Computed values

MoZrN2 [Pnma]
functional: r2SCAN meta-GGA
mean atomic volume: 11.0 Å³ per atom

AuRh2Zr [P4/mmm]
functional: r2SCAN meta-GGA
mean atomic volume: 16.0 Å³ per atom

Nb2ScC3 [P-3m1]
functional: r2SCAN meta-GGA
mean atomic volume: 11.6 Å³ per atom

double perovskite strontium nickel molybdate [I4/m]
functional: r2SCAN meta-GGA
mean atomic volume: 12.1 Å³ per atom
expt.: volume = 12.16 Å³/atom (diffraction)

V4O7 [P-1]
functional: r2SCAN meta-GGA
mean atomic volume: 10.0 Å³ per atom
expt.: volume = 10.04 Å³/atom (diffraction)

Sn4InTe5 [R-3m]
functional: r2SCAN meta-GGA
mean atomic volume: 31.8 Å³ per atom

MnNi5As [P4/mmm]
functional: r2SCAN+rVV10
mean atomic volume: 11.9 Å³ per atom

AgMgY [P-62m]
functional: r2SCAN meta-GGA
mean atomic volume: 23.5 Å³ per atom
expt.: volume = 23.37 Å³/atom (diffraction)

RuAs12O20 [I23]
functional: r2SCAN meta-GGA
mean atomic volume: 12.7 Å³ per atom

K2PdAs2 [Cmcm]
functional: r2SCAN+rVV10
mean atomic volume: 27.4 Å³ per atom

Rb2LaNb2O7 [Cmcm]
functional: r2SCAN meta-GGA
mean atomic volume: 15.2 Å³ per atom

AgIn2AsS2 [I-4m2]
functional: r2SCAN+rVV10
mean atomic volume: 25.5 Å³ per atom